First-principles data

[PBE] Cs₃Sb₂I₉ (P-3m1): unit-cell edge length a = 8.672 Å, c-axis lattice parameter = 10.659 Å [lab value: a = 8.46, c = 10.398 Å (diffraction)]
[r2SCANh] B2 TiFe: atomic volume = 14.2 Å³ per atom [lab value: volume 13.18 Å³/atom (diffraction)]
[BLYP] K2Ca(CO3)2 (R-3m): ΔEf = -2.07 eV/atom
[AFQMC] wurtzite BeO, at the r2SCAN geometry (remark: in a supercell of 12 atoms, carried to the infinite crystal by the RPA): atomic volume = 6.9 Å³ per atom [lab value: volume 6.90 Å³/atom (diffraction)]
[r2SCANh] chalcopyrite CdSnAs₂: calculated electronic band gap = 0.36 eV [lab value: band gap 0.26 eV (chalcopyrite, 0 K)]
[PBEsol] SrMgSnSe₄ (Fdd2): calculated electronic band gap = 1.78 eV [lab value: SrMgSnSe4 (orthorhombic): band gap 1.8 eV]
[r2SCAN] AlVTe2O8 (P21/c): binding energy per atom relative to free atoms = 4.92 eV/atom
[revPBE+D3] tetragonal WSi2 (I4/mmm): G_iso = 217 GPa, E (polycrystalline average) = 504 GPa, isotropic Poisson's ratio = 0.159, stiffness matrix element C11 = 466 GPa, stiffness matrix element C12 = 135 GPa, stiffness matrix element C13 = 104 GPa [lab value: shear modulus 204 GPa, Young's modulus 438 GPa (tetragonal), Poisson's ratio 0.14, C11 442.8 GPa, C12 121.7 GPa, C13 81 GPa]
[G0W0 from PBE] rhombohedral Bi₂Te₃, geometry: r2SCAN-rVV10: calculated electronic band gap = 0.79 eV [lab value: band gap 0.15 eV (tellurobismuthite)]
[DD-r2SCANH with spin-orbit coupling] Bi₂CdS₄ (C2/m), geometry: r2SCAN-rVV10: calculated Eg^dir = 1.78 eV
[PBE] B2 CsAu: unit-cell edge length a = 4.372 Å [lab value: a = 4.258 Å (single crystal, single-crystal structure refinement)]
[PBE+D3] zinc-blende BAs: ΔEf = -0.04 eV/atom
[PBEsol] C40 VSi₂: speed of sound for longitudinal waves = 9.11 km/s, transverse sound velocity = 5.72 km/s, Debye characteristic temperature = 809 K [lab value: longitudinal speed of sound 8.757 km/s (ultrasonic), transverse speed of sound 5.535 km/s (ultrasonic), Debye temperature 660 K (calorimetric, low-temperature specific heat)]
[vdW-DF3-opt2] Ni3V2O8 (Cmce): μ_spin(Ni) = 1.44 μB [lab value: ordered moment 2.4 μB (single crystal, for Ni, 0.1 K, single-crystal neutron diffraction)]
[QSGW with the vertex] PbCl2-type SnCl₂, geometry: r2SCAN-rVV10: calculated Eg^dir = 5.41 eV [lab value: band gap 3.9 eV]
[G0W0 from r2SCAN] Sn₂P₂Se₆ (P2₁/c), geometry: r2SCAN-rVV10: calculated Eg^dir = 2.12 eV [lab value: band gap 1.73 eV (single crystal)]
[revPBE] InBr3 (C2/m) (remark: it relaxed far from the starting structure): atomic volume = 46.9 Å³ per atom [lab value: volume 30.33 Å³/atom (diffraction)]
[RPBE] CTGS (Ca₃Ga₃TaSi₂O₁₄) (remark: of the electrons alone, at long wavelengths): refractive index n = 1.86, refractive index anisotropy (Δn) = 0.0743
[HSE06+D3] Cu3SbSe3 (Pnma): ΔEf = -0.22 eV/atom [lab value: formation enthalpy -164 kJ/mol (powder, 298 K, EMF)]
[r2SCAN+D3] Heusler Rh₂MnSn: μ_spin(Rh) = 0.52 μB, μ_spin(Mn) = 3.99 μB
[DD-RSH-CAM] karrooite (MgTi₂O₅), at the r2SCAN geometry: calculated electronic band gap = 5.93 eV [lab value: band gap 3.6 eV (298 K)]
[vdW-DF-cx] Pb₇O₄(BO₃)Br₃ (C2/c): calculated electronic band gap = 1.73 eV
[PBE+D3] α-Ta2C (P-3m1): ΔEf = -0.64 eV/atom [lab value: formation enthalpy -197.5 kJ/mol (298 K)]
[r2SCAN+D3] paraelectric RbH₂PO₄ (I-42d): atomic volume = 12.7 Å³ per atom [lab value: RbH2PO4 (Fdd2): volume 13.04 Å³/atom (diffraction)]